compound; space group; system; functional; remark; result; measured
ordered Hg0.25Cd0.75S; Cm, No. 8; -; PBE; -; enthalpy of formation -0.50 eV/atom; -
δ′-Ti2N; -; (001) biaxial strain, ε = +0.75%; GFN1-xTB (tight binding); -; atomic volume 12.3 Å^3/atom; unstrained Ti2N (I41/amd): volume 12.58 Å³/atom (diffraction)
ordered InTe0.5Se0.5; R3m, No. 160; ε_biax = -4.5% in the (0001) plane, all other strains zero; PBE+D3(BJ); -; "directionally averaged hole effective mass (harmonic mean) 0.306 m₀; energy relative to the unstrained structure 34.49 meV atom⁻¹; mean in-plane stress σ∥ (positive = tensile) -4.189 GPa"; -
SnHfSr2O6; I4/m, No. 87; -; RPBE; -; atomic volume 14.2 Å^3/atom; -
Sn2InAu; P-3m1, No. 164; -; WC; -; atomic volume 26.0 Å^3/atom; -
C; R-3m; +1% biaxial strain in the (0001) plane; rev-vdW-DF2; -; "energy relative to the unstrained structure 6.288 meV atom⁻¹; mean in-plane stress σ∥ (positive = tensile) 11.58 GPa"; -
Ba2FeVO6; Pmm2; -2.4% uniaxial strain along [100], other dimensions held; PBEsol; -; "DOS near EF (about ±0.2 eV) 0.265 states/eV per atom; spin polarization near the Fermi level -41.52 %; maximum spin magnetic moment on a single atom 3.120 μB; energy relative to the unstrained structure 6.880 meV atom⁻¹; σ (uniaxial, tension positive) -7.310 GPa"; -
Pb3SeO6; P2_1/m, No. 11; -; LDA; -; atomic volume 16.2 Å^3/atom; -
ScSbSe2Te; -; 2D sheet, strained +2% along both in-plane axes; PET-OMat-S+D3(BJ) (machine-learned potential); without LO-TO splitting; maximum zone-center phonon frequency (no LO-TO splitting) 259 1/cm; -
NaSi2; P4_132, No. 213; -; PET-OMat-S (machine-learned potential); -; min. optical phonon freq. at Γ (imag. as negative) 85.58 1/cm; -
LuAuSSe; I41md; -; PBE; -; atomic volume 23.0 Å^3/atom; -
Pb4Sb2S5Te2; R-3m; -2.4% uniaxial strain along [1-100]; vdW-DF-cx; doubtful: the gap is so narrow that the bands may be inverted; directionally averaged hole effective mass (harmonic mean) 0.098 m₀; -